First-principles data

SnCd3Te4 in Pm-3m, #221, [110], [001] shear strain component = +0.75% by r²SCAN => average distance from each atom to its closest neighbor 3.071 Å, minimum distance from Cd to its nearest neighbors 3.071 Å, longest Cd–neighbour distance in the first coordination sphere 3.071 Å
CoIr2Mo in Ama2, #40, uniaxial strain ε = +3% along [100] by r²SCAN => longest Mo–neighbour distance in the first coordination sphere 2.740 Å, average transverse strain -0.662 %
GaAlSe3 in Cmc21 by PET-OMat-S+D3(BJ) (machine-learned potential) => volume per atom 22.6 Å^3/atom
Lu5CSe4 in I4/m, #87 by GGA-PBEsol => formation energy from the elements -1.48 eV per atom
Pb2SnSTeSe in Cmcm by r²SCAN => formation energy from the elements -0.47 eV per atom
otavite (CdCO3) in R-3c, #167 by GGA-PBEsol => D_calc 4.983 g/cm³, average distance from each atom to its closest neighbor 1.495 Å, cell parameter a 4.960 Å, c-axis length 16.18 Å, average Cd-site bond length (6 nearest neighbors) 2.296 Å [measured: density 5.026 g/cm³ (hexagonal), a = 4.92, c = 16.296 Å (X-ray powder diffraction)]
MoVS4 in C2/m, #12 by r2SCAN+D3(BJ) => formation energy from the elements -1.06 eV per atom
Bi2O3 in P-421c, +1% biaxial strain in the (001) plane by HSE => calculated band gap Eg 2.66 eV [measured: Bi2O3 (P-421c): optical gap 2.27 eV (from a Tauc plot for an indirect gap, at an unstated temperature, by diffuse reflectance, on a powder)]
double perovskite TaLa2LiO6, [100], [010] shear strain component = +2.4% by HSE => average distance from each atom to its closest neighbor 2.081 Å, minimum distance from Ta to its nearest neighbors 1.973 Å, longest Ta–neighbour distance in the first coordination sphere 1.994 Å
Ni3Pd2PtCr4 in P4mm, #99 by MACE-MPA-0 (machine-learned potential) (remark: not the ground state; without LO-TO splitting) => maximum zone-center phonon frequency (no LO-TO splitting) 252 cm-1
Bi2Sn3P6 in R3m by rSCAN (remark: doubtful: it includes the strain energy of another functional's geometry) => formation energy from the elements 0.11 eV per atom
Ni7RuSi8 in Cm, #8 by PET-OMat-S (machine-learned potential) => formation energy from the elements -0.49 eV per atom
AlGdH6 in R-3m, #166 by GGA-PBEsol => maximum spin magnetic moment on a single atom 6.765 μ_B
VTaMnGe in F-43m, on the lattice of VCrMnGe by PBEsol+SOC => net spin moment 0.00 Bohr magnetons per atom
La2CCl2 in P-3m1 by mBEEF => effective mass of electrons 0.69 m0
Te2AsPCl2 in Cm, #8 by DD-PBE0+SOC (remark: doubtful: the k-points may have missed a band edge, or a crossing of bands) => calculated band gap Eg 1.00 eV
Rb2K2ZnBi2 in R-3m, on the lattice of Cs2K2ZnBi2 by PET-OMat-S (machine-learned potential) => K0 8 GPa
AgK5O2Se in P4/mmm, #123, at the lattice parameters of K5AgO2Po by HISS => calculated minimum direct band gap 3.278 eV, hole effective mass (harmonic mean over directions) 1.715 m0, arithmetic mean of the Voigt and Reuss shear moduli 10.69 GPa, isotropic Young's modulus in the Voigt–Reuss–Hill (VRH) scheme 26.91 GPa, C11 34.52 GPa, C12 5.63 GPa
ordered Bi2S1.5Te1.5 in Cm, #8, +3% biaxial (0001) strain at constant perpendicular cell length by LDA (remark: doubtful: the gap is so narrow that the bands may be inverted) => hole effective mass (harmonic mean over directions) 0.630 m0
ordered Mg0.5Zn0.5S in P3m1, #156 by G0W0+BSE => real part of the complex refractive index at 589 nm with excitonic effects 2.273
LaZnPS in R-3m by BEEF-vdW (remark: doubtful: the gap is so narrow that the bands may be inverted) => effective mass of electrons 0.21 m0
ordered Rb2Se0.25S0.25Te0.5 in P2/m, #10 by r2SCAN+rVV10 (remark: doubtful) => hole effective mass (harmonic mean over directions) 2.691 m0
PtRu3 in I4/mmm, #139 by GGA-PBEsol => D_calc 15.11 g/cm³, average distance from each atom to its closest neighbor 2.665 Å, cell parameter a 3.791 Å, c-axis length 15.24 Å, average Ru-site bond length (12 nearest neighbors) 2.685 Å
BaLi4Sb2 in R-3m, +2.25% shear strain between [0001] and [11-20] by HSE03 => strong-absorption onset (α = 10 μm⁻¹) 1.899 eV, reflectance R at λ = 589 nm 36.92 %, index of refraction n for 589 nm light 3.788, extinction coefficient k at 589 nm 1.046, index of refraction n for 193 nm light 0.961, extinction coefficient k at 193 nm 1.894
PbSi4C4Sn in Cm, #8 by GGA-PBEsol => formation energy from the elements 0.44 eV per atom
TiSn3S4Te4 in C2 by PBEsol+DMFT => largest long-lived d-shell local moment in the paramagnetic state 0.031 μ_B, instantaneous d-shell moment (maximum over sites) 1.481 μ_B, QP mass enhancement 1.019
In3GaTe4 in Pmmm, -1.6% uniaxial strain along [010] by LDA => calculated band gap Eg 0.00 eV
AlH3 in R-3c, at 10 GPa by WC => effective mass of electrons 0.33 m0
Mn2O3 in Ia-3 by AM05 (remark: doubtful: it includes the strain energy of another functional's geometry) => formation energy from the elements -1.60 eV per atom [measured: formation enthalpy -971.1 kJ/mol (cubic, 293 K)]
CdCo3V4O12 in Im-3 by PET-OMat-S (machine-learned potential) => lowest optical phonon frequency at Γ (imaginary shown as negative) -253.5 cm-1
Cr4W4Ta in I4/mmm, #139 by PET-MAD-S 1.6 (machine-learned potential) => volume per atom 14.2 Å^3/atom
BiInSb2S3Te3 in Cm, #8, Cm ordering, 100% unlike pairs by r2SCAN+D3(BJ) => volume per atom 29.2 Å^3/atom